How well do first-principles methods describe MnSb (P63/mmc)?

### Formation energy
| source | value | notes |
|---|---|---|
| MACE-MPA-0 (machine-learned potential) | -0.062 eV/atom | calculated |
| PET-OMat-S (machine-learned potential) | -0.044 eV/atom | calculated |
| PBEsol | -0.002 eV/atom | calculated |
| expt. | -27.2 kJ/mol, or -0.141 eV/atom | formation enthalpy, hexagonal, 298 K |
| expt. | -50 kJ/mol, or -0.26 eV/atom | formation enthalpy, 298 K, thermochemical tables |

### Volume
| source | value | notes |
|---|---|---|
| PBE | 20.34 Å³/atom | calculated |
| PET-OMat-S (machine-learned potential) | 20.14 Å³/atom | calculated |
| revTPSS | 19.4 Å³/atom | calculated |
| MACE-MPA-0 (machine-learned potential) | 20.18 Å³/atom | calculated |
| PBEsol | 18.79 Å³/atom | calculated |
| SevenNet-0 (machine-learned potential) | 20.27 Å³/atom | calculated |
| expt. | 21.26 Å³/atom | diffraction |
| expt. | 21.42 Å³/atom | diffraction |
| expt. | 21.57 Å³/atom | diffraction |

### Net moment
| source | value | notes |
|---|---|---|
| LDA+SOC | 1.304 μB/atom | calculated |
| revTPSS | 1.531 μB/atom | calculated |
| PBEsol | 1.428 μB/atom | calculated |
| WC | 1.425 μB/atom | calculated |
| RPBE | 1.589 μB/atom | calculated |
| PBE | 1.495 μB/atom | calculated |
| rev-vdW-DF2 | 1.385 μB/atom | calculated |
| LDA | 1.304 μB/atom | calculated |
| r²SCAN | 1.672 μB/atom | calculated |
| vdW-DF2 | 1.51 μB/atom | calculated |
| expt. | 1.75 μB | saturation moment per atom, NiAs type, extrapolated to 0 K |
| expt. | 1.76 μB | saturation moment per atom, 0 K |
| expt. | 1.8 μB | saturation moment per atom, NiAs type |

### Density
| source | value | notes |
|---|---|---|
| PBEsol | 7.807 g/cm³ | calculated |
| expt. | 6.9 g/cm³ | hexagonal, 298 K |
| expt. | 6.86 g/cm³ | NiAs type |
| expt. | 6.71 g/cm³ | hexagonal |

### Lattice constant c
| source | value | notes |
|---|---|---|
| PBEsol | 5.458 Å | calculated |
| expt. | 5.78 Å | - |
| expt. | 5.786 Å | B8_1 |
| expt. | 5.789 Å | NiAs type (B8), at about 50 at.% Sb, X-ray diffraction |

### Lattice constant a
| source | value | notes |
|---|---|---|
| PBEsol | 3.99 Å | calculated |
| expt. | 4.15 Å | NiAs type |
| expt. | 4.12 Å | NiAs type |
| expt. | 4.128 Å | NiAs type |